Calculated properties

monoclinic PbSn2ZnSeS3 [Cm] by r2SCAN+rVV10+SOC => V/N 25.4 Å^3/atom
ramsdellite-type titanium dioxide by PET-OMAD-S (machine-learned potential) (remark: without LO-TO splitting) => highest-frequency Γ mode without LO–TO splitting 843 cm⁻¹; vs observed: TiO2 (rutile, P42/mnm): highest zone-centre phonon 826 cm⁻¹ (Raman)